With MS0, we obtain for Sr₁₀N₄SeS₃ (space group No. 1) (-3% biaxial strain in (010), no Poisson relaxation) a theoretical band-gap energy of 1.3 eV.
When CClN (Pmmn) at ambient pressure is measured, the volume is 21.63 Å³/atom (diffraction). With vdW-DF3-opt1, we obtain for CClN (space group No. 107) (at a pressure of 1.5 GPa) a mean atomic volume of 19 Å^3/atom.
Calculations on CTe₂ (carbon ditelluride) (space group No. 64) (at a pressure of 0.5 GPa) with r2SCAN+D3(BJ) yield a Voigt–Reuss–Hill shear modulus of 4.12 GPa, a polycrystalline Young's modulus (Hill) of 10.86 GPa and a Poisson's ratio (Voigt–Reuss–Hill average) of 0.319.
Calculations on Ca₂CoPO₆ (space group No. 225) with MACE-MPA-0 (machine-learned potential) yield a longitudinal wave speed c_L in a polycrystal of 7.440 km/s, a S-wave velocity of the polycrystalline material of 3.945 km/s and a Debye characteristic temperature from elastic data of 601.5 K.
Calculations on SnSi₄C (space group No. 44) (-3.6% biaxial strain in (001), no Poisson relaxation) with rSCAN yield an average DOS within approximately ±0.2 eV of the Fermi level of 0.190 states/eV per atom.
With HSE06+D3, we obtain for Hf2Sn2S5Se3 (space group Pm) an average Sn-site bond length (6 nearest neighbors) of 2.616 angstrom.
With DFT-PBEsol, we obtain for Ag₄Mg₅Tl (space group No. 123) (biaxially strained by +1.5% in the (001) plane) an average DOS within approximately ±0.2 eV of the Fermi level of 0.297 states/eV per atom and a half-trace of the in-plane stress tensor (compression negative) of 1.394 GPa.
Calculations on Li2YLuS4 (space group I-4m2) with WC yield a ΔH_f of -2.0 eV/atom.
With PET-OMat-S (machine-learned potential), we obtain for BaSrCo₄O₈ (space group No. 162) (remark: not the ground state) a lowest optical phonon frequency at Γ (imaginary shown as negative) of -44.38 cm^-1.
Calculations on BaCaZn₂ (space group No. 160) with DFT-PBEsol yield a mean atomic volume of 32 Å^3/atom.
Calculations on Ti₆ZnSn (space group No. 123) with vdW-DF3-opt1 yield an average DOS within approximately ±0.4 eV of the Fermi level of 1.343 states/eV per atom.
With DFT-r2SCAN, we obtain for Ag₂GeS₃ (space group No. 1) (remark: doubtful: it includes the strain energy of another functional's geometry) an E − E(Imm2 ordering) of 122.7 meV atom⁻¹.
Experimentally, RuSi2 (phase not stated) has a formation enthalpy of -16 kcal/mol (298 K). Calculations on RuSi₂ (space group No. 71) with MACE-MPA-0 (machine-learned potential) (remark: doubtful: it relaxed to a cell whose proportions differ from the given one's by over 8%) yield a ΔH_f of -0.4 eV/atom.
Calculations on Y₄Sb₃S (space group No. 25) (biaxially strained by +1.5% in the (100) plane) with rMGGAC yield a theoretical band-gap energy of 0.0 eV.
With DFT (LDA), we obtain for Ge (germanium) (space group No. 166) an average DOS within approximately ±0.2 eV of the Fermi level of 0.449 states/eV per atom and a mean carrier speed at the Fermi energy of 14.50 10⁵ m/s.
Calculations on Zr₄Ti₄Ag₃Au (space group No. 107) with SevenNet-l3i5 (machine-learned potential) yield a C44 of 38.49 GPa, a Poisson's ratio (Voigt–Reuss–Hill average) of 0.373, a longitudinal wave speed c_L in a polycrystal of 4.502 km/s, a S-wave velocity of the polycrystalline material of 2.026 km/s and a Debye characteristic temperature from elastic data of 253.2 K.
Calculations on Xe (xenon) (space group No. 69) with HSE06+D3 yield an E − E_hcp of 12.80 meV atom⁻¹.
With vdW-DF-cx, we obtain for AgCa₂AlTe₄ (space group No. 121) (remark: doubtful: it includes the strain energy of another functional's geometry) a ΔH_f of -0.8 eV/atom.
With PET-OMat-S (machine-learned potential), we obtain for Cd₂ScPd₃ (space group No. 123) a lowest optical phonon frequency at Γ (imaginary shown as negative) of 78.84 cm^-1.
Calculations on double perovskite NaLa₂TaO₆ (sheared by +1.5% between the [010] and [001] axes) with DFT-PBEsol (remark: doubtful) yield an orientationally averaged effective hole mass (harmonic average) of 2.961 m_e.
With DFT-HSE06, we obtain for Mn2Ru2PtNi3 (space group C2/m) (on the lattice of Mn2Fe2PtNi3) a total magnetic moment per atom of 0.0 μB/atom.
With DFT-r2SCAN, we obtain for K₂Li₂CuPdS₄ (space group No. 8) an average DOS within approximately ±0.2 eV of the Fermi level of 0.251 states/eV per atom.
With PBEsol+SOC, we obtain for Cs₂NaMnH₆ (space group No. 164) (parallel magnetic moments) a maximum local spin moment of 2.069 μ_B and a magnitude of the largest atomic orbital magnetic moment of 0.017 μ_B.
With DFT (LDA), we obtain for MgHgZnS₃ (space group No. 44) a mean atomic volume of 22 Å^3/atom.